When Co2ZrGe2 [I4/mmm] is calculated with HSE03, the volume is 14.2 Å³/atom.
When Ti2ZnN [P63/mmc] (+2% biaxial strain in the (0001) plane, other dimensions held) is calculated with PET-MAD-S 1.6 (machine-learned potential), the energy relative to the unstrained cell is 10.87 meV/atom and the mean in-plane stress, positive in tension is 6.527 GPa.
Experiment gives unstrained MgGeO3 (C2/c) a volume of 10.88 Å³/atom (293 K, diffraction). When MgGeO3 [P21/m] (+1.2% biaxial strain in the (001) plane) is calculated with rVV10, the volume is 12.6 Å³/atom.
We ran r2SCAN+rVV10 on CuPtF6 [R-3] and found that its formation energy is -1.65 eV/atom.
We ran GGA-PBEsol on MnPtO3 [R-3] and found that its mean electron effective mass is 2.25 m_e.
When ordered Zn0.5Cd0.5S0.25Se0.5Te0.25 [P1] is calculated with PET-OMat-S (machine-learned potential), the formation energy is -0.61 eV/atom.
When Cd2ZnTe3 [P3m1] (-0.5% biaxial strain in the (0001) plane) is calculated with HSE06 (remark: without LO-TO splitting), the highest zone-center phonon frequency is 179 cm-1.
When TaTiMo2 [Cmmm] (on the lattice of TaWMo2) is calculated with HSE06, the density of states within about 0.2 eV of the Fermi level is 0.899 states/eV per atom and the mean Fermi velocity is 4.129 10⁵ m/s.
When InAl2PAs2 [P3m1] (+2% uniaxial strain along [0001], other dimensions held) is calculated with DD-PBE0, the calculated smallest direct gap is 1.282 eV.
We ran PET-OMat-S (machine-learned potential) on FeB2 [Pmmn] and found that its formation energy is -0.27 eV/atom.
When CdAt2 [P42/nmc] is calculated with r2SCAN+D3(BJ), the hole mass (harmonic mean over directions) is 0.498 m_e.
We ran r2SCAN+D3(BJ) on MoSTe [P-6m2] and found that its formation energy is -0.60 eV/atom.
When LiCu2SbS4 [I-42m] is calculated with SevenNet-0 (machine-learned potential), the elastic constant C44 is 17.86 GPa, the Poisson's ratio (Hill average) is 0.363, the longitudinal speed of sound in a polycrystal is 4.177 km/s, the transverse speed of sound in a polycrystal is 1.939 km/s and the elastic Debye temperature is 237.8 K.
When CuPbSb [P213] is calculated with GGA-PBEsol, the bulk modulus is 63 GPa.
When ordered CsVTe0.5S0.5Se2 [P1] is calculated with PET-MAD-S 1.6 (machine-learned potential) (remark: without LO-TO splitting), the highest zone-center phonon frequency is 447 cm-1.
When Mn2OsSn [F-43m] (on the lattice of Mn2FeSn) is calculated with HSE06, the density of states within about 0.2 eV of the Fermi level is 0.271 states/eV per atom, the spin polarisation near the Fermi level is 45.11 % and the largest spin moment on one atom is 4.333 μB.
As measured, CdGeP2 (I-42d) has a band gap of 1.8 eV. We ran HSE06 on CdGeP2 [P-4m2] and found that its calculated smallest direct gap is 0.499 eV.
We ran HSE06 on HgZn2SeTe2 [Imm2] and found that its lattice constant a is 4.330 Å, its lattice constant b is 4.354 Å, its lattice constant c is 18.48 Å, its density is 6.346 g/cm³, its mean distance to the nearest neighbour is 2.617 Å and its shortest distance from Hg to its first shell of neighbours is 2.687 Å.
When PtInSi [F-43m] is calculated with PET-MAD-S 1.6 (machine-learned potential), the lowest optical phonon at the zone centre (negative if imaginary) is 165.2 cm⁻¹.
We ran MACE-MPA-0+D3(BJ) (machine-learned potential) on Sr2KTl3O4 [Cm] and found that its transverse speed of sound in a polycrystal is 1.426 km/s and its elastic Debye temperature is 172.0 K.
When Sr2CuO3 [Immm] is calculated with GGA-PBEsol (remark: without LO-TO splitting), the highest zone-center phonon frequency is 524 cm-1.
When AuAs [Cmcm] is calculated with WC, the density of states within about 0.2 eV of the Fermi level is 0.373 states/eV per atom and the mean Fermi velocity is 6.449 10⁵ m/s.
We ran GGA-PBEsol on Y2Au3Si [R-3m] and found that its elastic constant C33 is 181.6 GPa, its elastic constant C44 is 41.41 GPa, its Drude plasma energy (mean over directions) is 4.221 eV, its Drude plasma energy (in the basal plane) is 3.768 eV, its Drude plasma energy (along c) is 5.006 eV and its resistivity times mean free path, ρλ (mean over directions) is 14.09 10⁻¹⁶ Ω m².
When Fe5NiGa2 [I4/mmm] (-1% biaxial strain in the (100) plane) is calculated with CHGNet 0.3.0 (machine-learned potential), the lowest optical phonon at the zone centre (negative if imaginary) is -72.32 cm⁻¹.